DFT results

Ba2IrO4 (space group I4/mmm), on the lattice of Sr2IrO4 by DFT-HSE06 → calculated electronic band gap 0.00 eV; vs lab value: Ba2IrO4 (I4/mmm): band gap = 0.11 eV (film, 295 K, optical absorption edge)
CdBi$_{2}$S$_{4}$ (space group R$\bar{3}$m, rhombohedral), +1.5% strain applied along the [1$\bar{1}$00] axis by HSE06+D3 → calculated electronic band gap 1.65 eV